DFT results

1. tetragonal AlHg2CuS4 (I-4, no. 82): r2SCAN ρ 5.90 g cm⁻³, formation energy with respect to competing phases 16 meV atom⁻¹, crystal binding energy relative to isolated atoms 3.12 eV per atom
2. tetragonal SnPd2BaAs (P4/nmm, no. 129): r2SCAN formation energy per atom -0.8 eV per atom
3. orthorhombic Ti2BN (Cmcm, no. 63): r2SCAN ρph(300 K) along the best-conducting direction (r2SCAN, SOC-corrected where applicable) 23.56 μΩ-cm
4. FeSi-type ruthenium monosilicide (P213, no. 198): evGW0 calculated band gap 0.5 eV; vs experiment: band gap = 0.31 eV (activated resistivity)
5. rhombohedral VGa3O7 (R3m, no. 160): r2SCAN high-frequency dielectric constant ε∞ 3.88, frequency of the softest optical mode at the Brillouin-zone center 37 1/cm, frequency of the highest optical mode at the Γ point (LO–TO splitting included) 1042 1/cm
6. β-mercury(II) chromate, (011) slab, no spin: r2SCAN surface energy per unit area 0.3 J/m²
7. tetragonal ZnLa2BaO5 (I4/mcm, no. 140): HSE06 formation energy per atom -2.9 eV per atom
8. orthorhombic SnRhLa3 (Pnma, no. 62), wavelength: 633, thickness: 10: r2SCAN b* value 3, CIE 1976 a,b chroma 4, solar absorptance of a flat surface 49 %, luminous transmittance in daylight (10 nm film) 30 %, hyperbolic bandwidth 0.00 eV, difference in reflectivity between polarization directions at a wavelength of 633 nm 9 points
9. monoclinic ordered BeSiAs1.5P0.5 (C2, no. 5): r2SCAN+rVV10 formation energy per atom -0.3 eV per atom
10. KTbS2 (R-3m): r2SCAN average volume per atom 26 Å³/atom; vs experiment: volume = 25.94 Å³/atom (295 K, diffraction)
11. sulvanite NbCu3Te4 (P-43m, no. 215): r2SCAN formation energy per atom -0.4 eV per atom
12. orthorhombic AlPd5Sb (Pnma, no. 62): r2SCAN ρ 10.36 g cm⁻³, formation energy with respect to competing phases 37 meV atom⁻¹, crystal binding energy relative to isolated atoms 4.36 eV per atom, density of states at the Fermi energy 0.38 per eV per atom